* AlGe2TaO6 (Fm-3m): PBE calculated direct band gap 2.047 eV
* Au5In (Pmm2): PBE DOS within ~0.4 eV of EF 0.305 states/eV per atom
* Cs2Sc2SO3 (R-3m): SevenNet-0 (machine-learned potential) elastic stiffness coefficient c44 8.34 GPa, VRH Poisson's ratio 0.405, longitudinal wave velocity of the polycrystalline aggregate 4.261 km/s, transverse elastic wave velocity in the polycrystal 1.704 km/s, Debye temperature from elastic wave velocities 190.2 K
* AlSb (F-43m), -1% uniaxial strain along [111]: PBE mean atomic volume 30.1 Å³/atom; vs measured: unstrained AlSb (F-43m): volume 28.86 Å³/atom (diffraction)
* InGa7P5As3 (Cm): SCAN (remark: doubtful: it includes the strain energy of another functional's geometry) E_form -0.40 eV/atom
* Ni2GeTi (Pmmn): PBE DOS within ~0.2 eV of EF 0.523 states/eV per atom
* La2YTaO7 (Cmmm), at 7.5 GPa: PBEsol unit-cell parameter a 7.233 angstrom, unit-cell parameter b 10.75 angstrom, length of lattice vector c 3.887 angstrom, D_calc 7.250 g/cm³, ⟨dNN⟩ 2.115 angstrom, shortest bond length from Y to its first coordination sphere 2.336 angstrom
* Ni3Al4 (C2/m), shear strain of +1.5% between the [001] and [010] directions: PBEsol ⟨dNN⟩ 2.390 angstrom, shortest bond length from Al to its first coordination sphere 2.375 angstrom, distance from aluminum to the furthest atom in its first coordination sphere 2.494 angstrom
* B1 LiCl, biaxially strained by +4.5% in the (110) plane, cell otherwise fixed: PBE+D4 electron band mass 0.46 mₑ
* BiSbSe2Te (R3m), (0001) biaxial strain, ε = -0.75%: LDA calculated band gap Eg 0.21 eV; vs measured: unstrained BiSbSe2Te (tetradymite solid solution, R-3m): band gap 0.3 eV (77 K, scanning tunneling spectroscopy)
* Ga2NP (P3m1), P3m1 ordered phase, 12% dissimilar pairs: PBE mean atomic volume 16.1 Å³/atom
* Ru, at 12 GPa: PBEsol DOS within ~0.2 eV of EF 0.758 states/eV per atom
* TiSSe, sheet, cell parameters taken from MoSSe: SCAN (remark: doubtful) electron affinity (EA) 5.72 eV
* Pb2Si (Imm2), +0.75% uniaxial deformation along [100]: r2SCAN distance from lead to the furthest atom in its first coordination sphere 2.997 angstrom, average transverse strain -0.225 %
* Mn2NCl (R-3m): HSEsol (remark: not the ground state) largest atomic spin magnetic moment 3.816 Bohr magnetons
* Ti2IrPdSi4 (Pm): PBE mean atomic volume 14.7 Å³/atom
* CoAg3Cu2Sn6 (P-3m1), +1% uniaxial strain along [11-20]: LDA calculated band gap Eg 0.00 eV
* TaSnTe4 (P2/m): PW91 DOS within ~0.2 eV of EF 0.427 states/eV per atom
* In2Ga3AlP6 (Cm): PBE mean atomic volume 22.7 Å³/atom
* Ba2FeNbO6 (P4/mmm), FM ordering: PBEsol DOS within ~0.4 eV of EF 0.212 states/eV per atom, spin polarisation of the electronic states near the Fermi level -36.31 %, largest atomic spin magnetic moment 3.251 Bohr magnetons
* PbLa2TiO6 (R-3), at 3 GPa: PBE mean atomic volume 14.9 Å³/atom
* CuPt-ordered Ga2PAs (R3m), +1% biaxial strain in the (0001) plane: GFN1-xTB (tight binding) (remark: without LO-TO splitting) highest-frequency Γ mode without LO–TO splitting 302 cm^-1
* CuPt-ordered Ga0.5Al0.5As, at 1.5 GPa: MACE-MPA-0 (machine-learned potential) (remark: without LO-TO splitting) highest-frequency Γ mode without LO–TO splitting 340 cm^-1
* hexagonal La2O3: PBE0 calculated band gap Eg 6.14 eV; vs measured: band gap 6.0 eV (indirect, approximate)
* TiSiO4 (Cmmm), +1% uniaxial deformation along [001]: GW (G0W0@PBE) calculated direct band gap 2.693 eV
* ordered In0.5Ga0.5S, sheet, cell parameters taken from InGaSe2: HSEsol calculated direct band gap 1.950 eV
* ZrSiC2 (P63mc): PBEsol unit-cell parameter a 3.356 angstrom, length of lattice vector c 10.83 angstrom, D_calc 4.507 g/cm³, ⟨dNN⟩ 1.951 angstrom
* Pd3Nb2Se8 (Pbam), ε = -3.6% along [100], all other strain components zero: PBEsol (remark: doubtful) mh* (harmonic average over directions) 0.659 mₑ
* half-Heusler TaFeSb (F-43m): r2SCAN electron band mass 0.35 mₑ
* MgGeO2 (P4/nmm): rev-vdW-DF2 (remark: doubtful) mh* (harmonic average over directions) 1.365 mₑ
* InGa2As2Sb (Imm2): LDA lowest optical-branch frequency at the BZ center (negative for an imaginary mode) 45.49 cm^-1
* AgInFe4O8 (F-43m): rSCAN (remark: not the ground state; doubtful) largest atomic spin magnetic moment 4.113 Bohr magnetons